Simulation summary

HSEsol gives ZnCaBaAs2(110) (space group Cmc21, orthorhombic) (8.4 Å film) a computed E_g (direct) of 1.725 eV.

GGA-PBEsol predicts that a slab cut parallel to the (11-20) plane of HfLa2MgO6 (about 11 Å thick, with S for the outermost O) has a computed E_g (direct) of 3.063 eV.

r²SCAN gives orthorhombic perovskite SnCdO3(100) (8.4 Å film) a computed E_g (direct) of 1.472 eV. When bulk SnCdO3 (Pnma) is measured, the optical gap is 3.0 eV (at an unstated temperature).

HSE predicts that BiCuSr(11-20) (space group P-6m2, hexagonal) (9.1 Å film) has a computed E_g (direct) of 0.385 eV.

HSE predicts that the (100) surface of AgSbS2 (space group Pnma) (6.2 Å film) has a computed E_g (direct) of 0.938 eV. Experiment gives bulk AgSbS2 (miargyrite, monoclinic, Cc) a band gap of 1.72 eV (powder, diffuse reflectance spectroscopy).

HISS+SOC predicts that the (110) surface of RbAg3Te2 (space group C2/m) (8.7 Å film) has a computed E_g (direct) of 1.645 eV.

HSE gives RhKRb2F6 (space group Fm-3m, cubic) a computed E_g (direct) of 4.736 eV.

HSE06+D3 predicts that a 2D sheet of Sn2HfSe6 (space group P-31m, trigonal) (2 layers) has a computed E_g (direct) of 1.309 eV.